Computed values

formula; symmetry; system; functional; remark; result; observed
SmRhO3; P2_1/m; -; r2SCAN+rVV10; -; mean atomic volume 11.6 Å^3/atom; SmRhO3 (Pnma): volume 11.81 Å³/atom (294 K, diffraction)
SrPbS2; R-3m; -; r2SCAN+rVV10; -; mean atomic volume 26.9 Å^3/atom; -
HgSc2HfS6; Imma; -; r²SCAN; -; "crystallographic density Dx 4.78 g/cm^3; E_hull (compound itself excluded from the hull) 16 meV per atom; cohesive energy per atom 4.94 eV/atom"; -
Mg2CrO5; C2/m; -; r²SCAN; -; mean atomic volume 13.3 Å^3/atom; -
Ag2MgSn3Se4S4; C2/m; -; r²SCAN; -; "crystallographic density Dx 5.19 g/cm^3; E_hull (compound itself excluded from the hull) 3 meV per atom; cohesive energy per atom 3.37 eV/atom"; -
Li2MgZnP2; I-42d; -; r²SCAN; -; high-frequency dielectric constant ε∞ (r2SCAN) 7.38; -
Ca2VO3; P-3m1; -; HSE06; -; theoretical bandgap 3.12 eV; -
TiVC; R-3m; -; r²SCAN; -; ΔHf -0.60 eV/atom; -
Li2Mg22N7F25; P4/mmm; -; r²SCAN; -; K0 110 GPa; -
YSb3Te6; P21/m; -; r2SCAN+rVV10; -; magnetization M 0.00 μB per atom; -
Na4Hf3Ti9N16; P1; (001) surface; r²SCAN; -; specific surface energy 1.06 J/m^2; -
Hf5BN3; R3m; -; r²SCAN; -; "crystallographic density Dx 13.02 g/cm^3; E_hull (compound itself excluded from the hull) 117 meV per atom; cohesive energy per atom 7.22 eV/atom; density of states at the Fermi energy 0.45 per eV per atom"; -
Ta5W17GeSb; P4mm; -; r²SCAN; -; "crystallographic density Dx 17.65 g/cm^3; E_hull (compound itself excluded from the hull) 160 meV per atom; cohesive energy per atom 7.52 eV/atom; density of states at the Fermi energy 0.68 per eV per atom"; -
LiAlCr2V2O8; C2221; -; r2SCAN+U; -; "shear modulus G 83 GPa; elastic modulus 215 GPa"; -
Rb2MgZn2Si2H10; P-1; -; r²SCAN; -; ΔHf -0.12 eV/atom; -
Ba2Sc4Os2SnGe; P4/nmm; -; r²SCAN; -; K0 54 GPa; -
Ba4Ni2Ir3In; P2/m; -; r²SCAN; -; magnetization M 0.00 μB per atom; -
TaMo4ReS12; P-6; -; HSE06; -; theoretical bandgap 1.09 eV; -
Ca9In3O2; C2/m; -; r²SCAN; -; "shear modulus G 27 GPa; elastic modulus 67 GPa"; -
YNiPt2; P63/mmc; -; r²SCAN; -; mean atomic volume 18.1 Å^3/atom; -
Hf2B3; Cmcm; (010) surface; r²SCAN; -; work function 3.97 eV; -
NaBaCuSe2; Fddd; -; HSE06; -; "theoretical direct band gap 2.01 eV; theoretical electronic band gap Eg with SOC included 1.95 eV"; -
AgCu2TaS4; P-42m; -; DD-r2SCANH with spin-orbit coupling; -; theoretical bandgap 3.20 eV; -
RbAuO2; Cmcm; -; r²SCAN; -; ΔHf -0.89 eV/atom; -
AgMg8Cd7Te16; Pm; (210) surface; r²SCAN; -; specific surface energy 0.29 J/m^2; -
Zr7C6Bi2; P-3m1; -; r²SCAN; -; ΔHf -0.90 eV/atom; -
La2TiVO6; P2_1/c; -; r2SCAN+U; -; K0 165 GPa; -
BiB3O6; Pca2_1; -; HSE06; -; theoretical bandgap 5.39 eV; BiB3O6 (C2): band gap 4.55 eV (single crystal)
EuGe2-type BaSi2; -; -; r²SCAN; -; mean atomic volume 25.5 Å^3/atom; volume 25.20 Å³/atom (diffraction)
Ba3Nb2O6N; I4/mmm; -; r²SCAN; the magnetic order is undecided; magnetization M 0.06 μB per atom; -
Na2AuAs; Cmcm; -; r2SCANh; -; "theoretical direct band gap 0.97 eV; theoretical electronic band gap Eg with SOC included 0.85 eV; crystallographic density Dx 5.89 g/cm^3; E_hull (compound itself excluded from the hull) -76 meV per atom"; -
La2O3; P4_2/nmc; -; r²SCAN; -; ΔHf -3.64 eV/atom; La2O3 (A-type hexagonal, P-3m1): formation enthalpy -1790 kJ/mol (298 K)